compound	symmetry	measured	functional	result
triclinic Cs4NiO5	P-1	-	r2SCAN+U	computed bandgap 0.4 eV
tapiolite ferrous tantalate	-	volume 11.52 Å³/atom (diffraction)	DFT (PBE)	atomic volume 12 Å³/atom
GeTa2O6	Pmn21	-	r2SCAN meta-GGA	net magnetic moment μ 0.0 Bohr magnetons per atom
MgCd2TeO6	R3	-	r2SCANh	computed lowest direct bandgap 3.07 eV; ρ_calc 6.44 g/cm³; signed distance to the hull of all other phases (positive above) 17 meV per atom
SrP2O3N2	Pmn21	-	DFT (PBE)	computed lowest direct bandgap 4.52 eV
rhombohedral Ti4TaC2N3	R-3m	-	r2SCAN meta-GGA	atomic volume 10 Å³/atom
CsAu(SeO4)2	C2/m	-	DD-r2SCANH with spin-orbit coupling	smallest vertical gap relative to the band gap Eg, both from DD-r2SCANH 0.00 eV
inverse spinel copper(II) ferrite	Imma	CuFe2O4 (spinel, I41/amd): density 5.35 g/cm³ (slow-cooled)	r2SCAN meta-GGA	ρ_calc 5.42 g/cm³; signed distance to the hull of all other phases (positive above) 25 meV per atom; E_coh per atom 4.91 eV atom⁻¹